{"formula": "fergusonite lanthanum orthoniobate", "xc": "r²SCAN", "formation energy [eV/atom]": -3.42}
{"formula": "MgWRu2", "sg": "Fm-3m", "xc": "r²SCAN", "formation energy [eV/atom]": -0.18}
{"formula": "CuFeLa₂O₆", "sg": "#148", "xc": "HSE06", "theoretical band gap [eV]": 1.18}
{"formula": "zircon-type lutetium vanadate", "sg": "#141", "measured": "band gap = 3.87 eV (luminescence excitation spectra)", "xc": "HSE06", "theoretical band gap [eV]": 4.48}
{"formula": "half-Heusler MgPtSn", "xc": "r²SCAN", "formation energy [eV/atom]": -0.73}
{"formula": "Cd₄Se₃Te", "sg": "#25", "xc": "r²SCAN+rVV10", "energy to give off solid Se [eV per Se atom]": 1.43}
{"formula": "spinel CdAl2O4", "sg": "Fd-3m", "xc": "G0W0@r²SCAN, before the exciton", "theoretical band gap by G0W0, before the exciton [eV]": 5.44}
{"formula": "LaPd2GeSb", "sg": "P4/nmm", "xc": "r²SCAN", "volume [Å³/atom]": 21.1}
{"formula": "Ti3IrO", "sg": "Cmcm", "xc": "r²SCAN", "net magnetic moment [μB/atom]": 0.00}
{"formula": "LaPd₅Sb", "sg": "#148", "xc": "r²SCAN+rVV10", "volume [Å³/atom]": 18.4}
{"formula": "AgBa₂InO₄", "sg": "#123", "xc": "HSE06", "theoretical band gap [eV]": 2.48}
{"formula": "Ir₃O₈Sr₂", "sg": "#12", "xc": "r²SCAN+DMFT at 600 K, paramagnetic", "instantaneous local moment by DMFT [μB]": 1.34, "lasting local moment by DMFT [μB]": 0.40, "paramagnet's gap by DMFT [eV]": 0.0}
{"formula": "AlScTe₃", "sg": "#36", "xc": "r²SCAN+rVV10", "volume [Å³/atom]": 31.4}
{"formula": "MgCr2O4", "sg": "Fd-3m", "case": "(100) surface", "xc": "PBEsol", "surface energy [J/m2]": 1.44}
{"formula": "CdGaSbTe", "sg": "#31", "case": "light: lamp, lifetime: 1, gap: HSE06, bands: semilocal", "xc": "HSE06, with r²SCAN's spin-orbit correction", "theoretical band gap in the cell [eV]": 0.74}
{"formula": "magnesium germanium diarsenide", "sg": "#122", "xc": "diffusion Monte Carlo on cohesion (with LDA's fixed nodes)", "cohesive energy by diffusion Monte Carlo [eV per atom]": 3.15}
{"formula": "(100) NbRhSn surface", "sg": "#216", "xc": "r²SCAN", "surface energy [J/m2]": 2.21}
{"formula": "Bi₃O₁₁Ru₃", "sg": "#201", "xc": "r²SCAN", "formation energy [eV/atom]": -1.24}
{"formula": "D03 Co₃Fe", "case": "double counting: fixed, bands: r2scan, kelvin: 600", "xc": "r²SCAN+DMFT at 600 K with a fixed double counting", "magnetic ions' share of the states at the poorer edge of the gap by DMFT, taken as 0 if there is no gap or a wide band sets it [%]": 0.00, "mean lasting moment of the Fe atoms by DMFT [μB]": 2.22}
{"formula": "Ir₂SiY₂", "sg": "#15", "xc": "derived from r²SCAN and from the RPA on formation and cohesion (on r²SCAN's orbitals)", "disagreement between the RPA's formation energy and the functional's [eV per atom]": 0.05}
{"formula": "InSn₂Sr₂Zn", "sg": "#194", "xc": "r²SCAN", "theoretical band gap [eV]": 0.00}
{"formula": "AgGaTe₃Zn", "sg": "#20", "xc": "r²SCAN", "bulk modulus [GPa]": 47}
{"formula": "RbAlBr6", "sg": "P1", "xc": "r²SCAN+rVV10", "theoretical least direct gap [eV]": 2.54}
{"formula": "SSc₂Te", "sg": "#160", "xc": "r²SCAN", "formation energy [eV/atom]": -1.72}
{"formula": "alpha-dilithium oxide", "xc": "HSE06", "theoretical least direct gap [eV]": 7.17}
{"formula": "O₆ScV₂", "sg": "#8", "xc": "r²SCAN+U+rVV10", "bulk modulus [GPa]": 51}
{"formula": "As₂K₂Si", "sg": "#72", "xc": "G0W0@HSE06 with spin-orbit coupling", "inversion energy by G0W0 (negative if inverted) [eV]": 2.76, "margin of the class by G0W0 [eV]": 2.76}
{"formula": "cadmium carbodiimide", "sg": "#166", "xc": "AFQMC on cohesion (with the RPA's size correction)", "cohesive energy by AFQMC [eV per atom]": 4.52, "share of the cohesive energy that comes from correlation [%]": 44}
{"formula": "Zr2TcAl3", "sg": "P63/mmc", "case": "(20-21) surface", "xc": "r²SCAN", "surface energy [J/m2]": 1.96}
{"formula": "Al₅Co₄Fe", "sg": "#123", "xc": "r²SCAN", "formation energy [eV/atom]": -0.46}
{"formula": "Tl3TaSe4", "sg": "I-43m", "xc": "r²SCAN+rVV10", "volume [Å³/atom]": 30.5}
{"formula": "HfMoO₄", "sg": "#13", "xc": "r²SCAN0", "net magnetic moment [μB/atom]": 0.00}